First-principles data

Within mTASK, chalcopyrite SnCdP2 (space group No. 122) is found to have a calculated largest gap near E_F of 1.512 eV and a calculated energy of the lowest unoccupied state relative to the highest occupied state of 1.512 eV. Experiment gives it a band gap of 1.17 eV (chalcopyrite).
Within HSE06, Cd5S2Se3 (space group No. 119) is found to have a calculated largest gap near E_F of 1.649 eV and a calculated energy of the lowest unoccupied state relative to the highest occupied state of 1.649 eV.
TiNa2TeO6 (space group No. 148) was studied in r2SCAN+rVV10, where its calculated largest gap near E_F equals 2.589 eV and its calculated energy of the lowest unoccupied state relative to the highest occupied state equals 2.589 eV.
Within HSE03, P_As in MgCaAsO4F (space group No. 15) (1 in every 4 substituted) is found to have a calculated largest gap near E_F of 6.194 eV and a calculated energy of the lowest unoccupied state relative to the highest occupied state of 6.194 eV.
Within M06, Nb_V in WV2HfO10 (space group No. 75) (1 in every 4 substituted) is found to have a calculated largest gap near E_F of 3.226 eV and a calculated energy of the lowest unoccupied state relative to the highest occupied state of 3.226 eV.
Within HSE06, MgCdZnS3 (space group Cm) is found to have a calculated largest gap near E_F of 3.142 eV and a calculated energy of the lowest unoccupied state relative to the highest occupied state of 3.142 eV.
Al_Zn (site 2 of 3) in ZnMgSe2 (space group No. 1) (1 in every 6 substituted) was studied in LDA, where its calculated largest gap near E_F equals 1.472 eV and its calculated energy of the lowest unoccupied state relative to the highest occupied state equals 0.000 eV.
In_Sn in Sn2Be2P3As (space group No. 5) (1 in every 8 substituted) was studied in HSE06, where its calculated largest gap near E_F equals 1.343 eV and its calculated energy of the lowest unoccupied state relative to the highest occupied state equals 0.000 eV.
Zn substituting for S in GaS (space group R-3m) (1 in 14) was studied in rVV10, where its calculated largest gap near E_F equals 0.274 eV and its calculated energy of the lowest unoccupied state relative to the highest occupied state equals 0.000 eV. In experiments on GaS (3-layer polytype, R-3m), the band gap is 2.55 eV (film, room-temperature photoluminescence).
Within PBE0-1/3, In_Al^× (next to 2 As and 2 Sb) in AlIn2AsSb2 (space group No. 6) (24 atoms/cell) is found to have a calculated largest gap near E_F of 1.637 eV and a calculated energy of the lowest unoccupied state relative to the highest occupied state of 1.637 eV.
Within rVV10, H2HgNCl (space group No. 51) is found to have a calculated largest gap near E_F of 2.276 eV and a calculated energy of the lowest unoccupied state relative to the highest occupied state of 2.276 eV.
tavorite FeLiSO4F was studied in HISS (remark: doubtful), where its calculated largest gap near E_F equals 5.811 eV.
Pt_Ca in titanite-type CaGe2O5 (space group No. 15) (1 in every 4 substituted) was studied in r²SCAN, where its calculated largest gap near E_F equals 1.362 eV and its calculated energy of the lowest unoccupied state relative to the highest occupied state equals 1.362 eV.
Within GGA-PBEsol, Al3PAs2 (space group No. 5) is found to have a calculated largest gap near E_F of 1.196 eV and a calculated energy of the lowest unoccupied state relative to the highest occupied state of 1.196 eV.
Within r2SCAN+D4, KTe3O6F (space group No. 148) is found to have a calculated largest gap near E_F of 3.675 eV and a calculated energy of the lowest unoccupied state relative to the highest occupied state of 3.675 eV.
Within HSE06, Bi substituting for Te (next to 1 La, 3 Na and 2 Sb) in Na2LaSbTe4 (space group P2/m) (1 in 16) is found to have a calculated largest gap near E_F of 0.837 eV, a calculated energy of the lowest unoccupied state relative to the highest occupied state of 0.358 eV, a net spin magnetic moment per cell of 1 Bohr magnetons and a largest local magnetic moment (spin contribution) of 0.351 Bohr magnetons.